Formula & Symmetry & System & measured & Method & Remark & Result \\
\hline
rhombohedral CdZnSeTe & R3m, #160 & - & - & PBE+D3(BJ) & - & atomic volume 28.6 Å^3/atom \\
AlSb & F-43m & - & band gap = 1.58 eV (indirect) & GW (G0W0 from PBE) & - & theoretical energy gap 1.63 eV \\
monoclinic SnGe3Si2N8 & Pm, #6 & - & - & HSE & - & theoretical energy gap 3.69 eV \\
rhombohedral CdAl4 & R-3m, #166 & - & - & SevenNet-l3i5 (machine-learned potential) & - & atomic volume 18.4 Å^3/atom \\
alpha-GaPO4 & P3121 & - & band gap = 7.1 eV & WC & - & theoretical energy gap 4.38 eV \\
cubic BaBi3 & Pm-3m, #221 & - & - & GGA-PBEsol & - & ΔE_f -0.54 eV atom⁻¹ \\
InSe & P63/mmc & - & - & vdW-DF-cx & - & atomic volume 25.8 Å^3/atom \\
tetragonal Fe2CoPt5Ni2 & P4mm, #99 & biaxial ε_∥ = +0.5%, (100) plane & - & GGA-PBE & - & magnetization M 1.08 Bohr magnetons per atom \\
tetragonal PbAl2TiO6 & I-42m, #121 & under 10 GPa & - & GGA-PBE & - & change in cell volume -5.516 % \\
α-Co & P6_3/mmc, #194 & - & - & MEAM (force field) & without LO-TO splitting & highest phonon wavenumber at q = 0 (without LO–TO splitting) 269 1/cm \\
orthorhombic PdAu7 & Cmmm, #65 & - & - & PET-OMAD-S (machine-learned potential) & - & lowest Γ-point phonon frequency excluding acoustic modes (imaginary reported as negative) 61.54 1/cm \\
hexagonal LiBaP & P-62m, #189 & biaxial ε_∥ = +2.4%, (0001) plane & - & PBE+D3(BJ) & - & atomic volume 25.8 Å^3/atom \\
monoclinic Zr2TiPtSi4 & Pm, #6 & biaxial ε_∥ = +2%, (100) plane & - & GGA-PBE & - & density of states within about 0.2 eV of the Fermi energy 0.537 states/eV per atom; strain-induced change in total energy 6.566 meV per atom; average in-plane stress (σ_xx + σ_yy)/2 (tensile > 0) 2.857 GPa \\
hexagonal Li6CS & P-6m2, #187 & biaxial ε_∥ = -1.5%, (0001) plane & - & GGA-PBE & - & theoretical energy gap 0.00 eV \\
orthorhombic CoNi3B2 & Fmm2, #42 & biaxial ε_∥ = -0.75%, (001) plane & - & SevenNet-l3i5 (machine-learned potential) & - & strain-induced change in total energy 1.373 meV per atom; average in-plane stress (σ_xx + σ_yy)/2 (tensile > 0) -3.407 GPa \\
rhombohedral SnSi7 & R3, #146 & under 4.5 GPa & - & GFN1-xTB (tight binding) & - & atomic volume 19.6 Å^3/atom \\
trigonal GaSi2 & P-3m1, #164 & - & - & GGA-PBEsol & - & ρ_calc 4.494 g/cm^3; mean nearest-neighbour (NN) spacing 2.725 Å; a-axis lattice constant 2.726 Å; lattice parameter c 7.230 Å; average nearest-neighbor distance at the 12-coordinate Si site 2.783 Å \\
rhombohedral GaLuO3 & R-3, #148 & - & - & GGA-PBEsol & doubtful & lattice parameter c 14.21 Å; average nearest-neighbor distance at the 6-coordinate Lu site 2.222 Å \\
trigonal VZrCN & P3m1, #156 & in the VNbCN lattice & - & GGA-PBEsol & - & density of states within about 0.2 eV of the Fermi energy 0.755 states/eV per atom; ⟨v_F⟩ 2.504 10⁵ m/s \\
LiI & P63mc & +1.2% biaxial strain in the (0001) plane & LiI (P63mc): optical gap = 6.12 eV (film, exciton spectrum) & GGA-PBEsol & - & theoretical min. direct gap 4.134 eV \\
hexagonal Zr3Al3C5 & P6_3/mmc, #194 & +1% [0001] uniaxial strain & unstrained Zr3Al3C5 (P63/mmc): a = 3.347, c = 27.642 Å (powder, X-ray diffraction), density = 5.02 g/cm³ (ceramic) & GGA-PBEsol & - & a-axis lattice constant 3.328 Å; lattice parameter c 27.73 Å; ρ_calc 5.177 g/cm^3; mean nearest-neighbour (NN) spacing 2.141 Å; shortest Zr–neighbor distance in the first coordination shell 2.296 Å; distance from zirconium to the furthest atom in its first coordination sphere 2.473 Å \\
hexagonal ZnS & P6_3mc, #186 & under 12 GPa & ZnS (4-layer polytype, P63mc) at ambient pressure: volume = 19.81 Å³/atom (diffraction) & Stillinger-Weber (force field) & - & atomic volume 18.2 Å^3/atom \\
tetragonal Co2NiIn & I4/mmm, #139 & biaxial ε_∥ = -1.2%, (001) plane & - & GGA-PBE & - & a-axis lattice constant 3.658 Å; lattice parameter c 7.820 Å; ρ_calc 9.246 g/cm^3; mean nearest-neighbour (NN) spacing 2.587 Å; shortest Ni–neighbor distance in the first coordination shell 2.587 Å; distance from nickel to the furthest atom in its first coordination sphere 2.677 Å \\
cubic Ba2OsAlS6 & Fm-3m, #225 & - & - & MACE-MPA-0 (machine-learned potential) & without LO-TO splitting & highest phonon wavenumber at q = 0 (without LO–TO splitting) 360 1/cm \\
rhombohedral Ba3Cr2O8 & R-3m, #166 & - & a = 5.757, c = 21.388 Å (diffraction), density = 5.25 g/cm³ (hexagonal, 298 K) & GGA-PBE & - & a-axis lattice constant 5.817 Å; lattice parameter c 21.59 Å; ρ_calc 5.071 g/cm^3; mean nearest-neighbour (NN) spacing 1.935 Å \\
orthorhombic PbGeSSe & Pmc2_1, #26 & biaxial ε_∥ = -0.5%, (010) plane & - & HSE06@PBE & - & theoretical min. direct gap 1.371 eV \\
TaSbSe5 & I4mm & - & - & GGA-PBEsol & - & ΔE_f 0.10 eV atom⁻¹ \\
Pb3HfTi2O9 & Pm & - & - & r²SCAN & - & theoretical min. direct gap 2.546 eV \\
monoclinic Cs2Co2Ga2O7 & C2/m, #12 & - & - & PBE+U & - & ΔE_f -1.71 eV atom⁻¹ \\
Si2CGe & Pmn21 & +0.75% biaxial strain in the (001) plane & - & TPSS & - & atomic volume 15.1 Å^3/atom \\
tetragonal Ba2HfReO6 & P4/mmm, #123 & [110], [001] shear strain component = +2.25% & - & SCAN & - & density of states within about 0.2 eV of the Fermi energy 0.245 states/eV per atom; strain-induced change in total energy 1.999 meV per atom; tangential stress 2.060 GPa \\
monoclinic In4BP5 & Cm, #8 & biaxial ε_∥ = +2%, (001) plane & - & GGA-PBE & - & theoretical energy gap 0.28 eV \\